Computed values

ordered Sn₁.₅Si₁.₅Pb (space group P3m1) by PBEsol -> mean atomic volume 30 Å³ per atom
Sc₂YAlN₄ (space group P4mm), on the lattice of Sc2InAlN4 by MACE-MPA-0 (machine-learned potential) (remark: without LO-TO splitting) -> maximum zone-center phonon frequency (no LO-TO splitting) 756 cm⁻¹
Li₂ScBiTe₄ (space group P2/m) by SCAN -> calculated minimum vertical band gap 1.631 eV
Zn₃Ga (space group I4/mmm) by r2SCAN -> density of electronic states g(E) within roughly 0.2 eV on either side of the Fermi level 0.287 states/eV per atom, mean carrier speed at the Fermi energy 14.45 10⁵ m/s, direction-averaged Drude plasma frequency 11.74 eV, ωp (basal plane) 11.79 eV, intraband plasma energy for polarisation parallel to the c axis 11.62 eV, bulk resistivity × MFP, directional mean 6.036 10⁻¹⁶ Ω m²
MgCu₄P₂ (space group P4₂/mnm), -0.8% biaxial strain in the (001) plane by PBEsol (remark: without LO-TO splitting) -> maximum zone-center phonon frequency (no LO-TO splitting) 375 cm⁻¹
tI16-B₂CO by r2SCAN -> lowest zone-centre optic mode frequency (negative when imaginary) 338.8 cm⁻¹, average high-frequency dielectric constant 4.836, n_avg (long-wavelength limit, mean over directions) 2.199, double refraction (ne − no) 0.009
AuCu (space group Pmmn) by PBEsol -> density of electronic states g(E) within roughly 0.2 eV on either side of the Fermi level 0.271 states/eV per atom, mean carrier speed at the Fermi energy 10.12 10⁵ m/s, shear modulus (VRH average) 30.73 GPa, isotropic Young's modulus in the Voigt–Reuss–Hill (VRH) scheme 86.78 GPa, Poisson's ratio (Voigt–Reuss–Hill average) 0.412, vL (polycrystal) 3.687 km s⁻¹ [experiment: AuCu (fcc, Fm-3m): Young's modulus = 102.97 GPa (polycrystal)]
SnZnO2 (space group P63mc) by SCAN+rVV10 -> effective mass of electrons 0.44 m0
TlHF₂ (space group R-3m), +1% uniaxial strain along [0001] by vdW-DF3-opt2 -> mean atomic volume 20 Å³ per atom
orthorhombic Bi₂Se₃ (space group Pnma) by HSE06+D3(BJ) -> formation energy from the elements -0.4 eV per atom [experiment: Bi2Se3 (R-3m): formation enthalpy = -145.5 kJ/mol (298.15 K, selected average of experimental determinations)]
anatase (TiO₂), +1.6% uniaxial strain along [001] by r2SCAN -> mean transverse strain ε_trans -0.471 %
SbBiTeSe2 (space group Cm) by r2SCAN+D3(BJ) -> calculated minimum vertical band gap 0.736 eV [experiment: SbBiTeSe2 (tetradymite solid solution, R-3m): band gap = 0.3 eV (77 K, scanning tunneling spectroscopy)]